Within r²SCAN, Ag2InSnSb2 [R3m] (uniaxial [0001] strain of -1.5%) is found to have a density of electronic states g(E) within roughly 0.2 eV on either side of the Fermi level of 0.361 states/eV per atom, an E(ε) − E(0) of 0.583 meV per atom and a uniaxial tensile stress (negative in compression) of -0.521 GPa. Mg2LaCuP3 [P63/mmc] was studied in HSE, where its volume equals 22.2 Å^3/atom. Within HSE12, rhombohedral Sb [R-3m] (+1% biaxial strain in the (11-20) plane) is found to have a calculated Eg of 0.00 eV. When unstrained Sb (amorphous) is measured, the band gap is 0.1 eV. Within SevenNet-l3i5 (machine-learned potential), Ba2ZrTiN4 [P4mm] is found to have a volume of 17.5 Å^3/atom. HfSnGe2O8 [Cm] was studied in HSE03, where its incompressibility equals 191 GPa. Within EAM (force field), Co2PtNi2 [C2/m] (remark: without LO-TO splitting) is found to have an ω_max(Γ) of 282 cm⁻¹. Within HISS, Pb2Ge7Si3 [P3m1] is found to have a volume of 24.2 Å^3/atom. Within vdW-DF-C09, CsNaHgTe2 [I-4m2] is found to have a Debye temperature from elastic constants of 146.2 K. cubic MgO2 (-1% isotropic strain within the (001) plane) was studied in MACE-MPA-0 (machine-learned potential), where its volume equals 9.8 Å^3/atom. Within LAK, Nb3Cu [Pm-3n] is found to have a calculated Eg of 0.00 eV. In4N2PSb [Cm] was studied in HISS+SOC, where its calculated Eg equals 0.00 eV. Within vdW-DF-cx, FeSi2 [Fmmm] is found to have a calculated Eg of 0.00 eV. In experiments on FeSi2 (β, Cmce), the band gap is 0.87 eV (pseudo-direct, approximate). Pt2CuAl5 [Pm] (at the lattice parameters of Ni2CuAl5) was studied in optB88-vdW, where its density of electronic states g(E) within roughly 0.2 eV on either side of the Fermi level equals 0.276 states/eV per atom. SrZrSi2O7 [C2] was studied in r²SCAN, where its effective mass of electrons equals 2.57 m₀. Within HSE, ZnCdO2 [P4/mmm] (uniaxial [001] strain of +3.6%) is found to have a volume of 11.7 Å^3/atom. Within HSE, SrAu4Ag [F-43m] (remark: doubtful: it includes the strain energy of another functional's geometry) is found to have a formation energy per atom of -0.40 eV/atom. Within RPA@r2SCAN, ZnGa2GeO6 [P-3m1] is found to have a formation energy per atom of -1.81 eV/atom. Within MS-B86bl, YTi2Rh3 [P4/mmm] (on the lattice of YHf2Rh3) (remark: doubtful) is found to have a density of electronic states g(E) within roughly 0.2 eV on either side of the Fermi level of 0.743 states/eV per atom. Within evGW0@r2SCAN, cotunnite HfO2 ((001) in-plane biaxial strain of +2.4%, no out-of-plane cell relaxation) is found to have a calculated minimum direct band gap of 4.988 eV. When unstrained HfO2 (monoclinic, P21/c) is measured, the smallest direct gap is 5.61 eV (powder, 300 K, diffuse reflectance). Hf2SiGeO8 [C222] was studied in r2SCAN+D3(BJ), where its calculated minimum direct band gap equals 4.162 eV. Within GGA-PBEsol, Cr3N [P6322] (-4.5% isotropic strain within the (0001) plane) is found to have a volume of 9.4 Å^3/atom. Sc3CuIn3Si2 [P-62m] was studied in r²SCAN, where its formation energy per atom equals -0.47 eV/atom. Within HSEsol, MoSi2 [Cmcm] is found to have a calculated Eg of 0.00 eV. Within r²SCAN, Hf2Bi [I4/mmm] is found to have a formation energy per atom of -0.13 eV/atom. B5PAsSb3 [R3m] (-0.75% biaxial strain in the (10-10) plane) was studied in GGA-PBEsol, where its E(ε) − E(0) equals 1.649 meV per atom and its average in-plane normal stress (+ tensile, − compressive) equals -2.274 GPa. Ge4O2SBr2 [C2/m] was studied in GW (G₀W₀@HSE06), where its calculated minimum direct band gap equals 2.117 eV. Within MACE-MPA-0 (machine-learned potential), V8Pd [I4/mmm] (remark: without LO-TO splitting) is found to have an ω_max(Γ) of 264 cm⁻¹. NbIO4F2 [P1] was studied in rVV10, where its aggregate shear-wave velocity VS equals 2.386 km s⁻¹ and its Debye temperature from elastic constants equals 316.6 K. Within r²SCAN, Cd3ZnSeTe3 [Cm] (remark: without LO-TO splitting) is found to have an ω_max(Γ) of 183 cm⁻¹. Ba2Sr2Bi2O [I4/mmm] was studied in AM05, where its effective mass of electrons equals 0.17 m₀. MgTe [F-43m] was studied in PBEsol+D3(BJ)-ATM, where its mean electronic dielectric constant ε∞ equals 5.616, its long-wavelength index of refraction (isotropic average) equals 2.370 and its ne − no equals 0.000. LiMgInO3 [Imm2] was studied in rSCAN, where its calculated Eg equals 3.27 eV.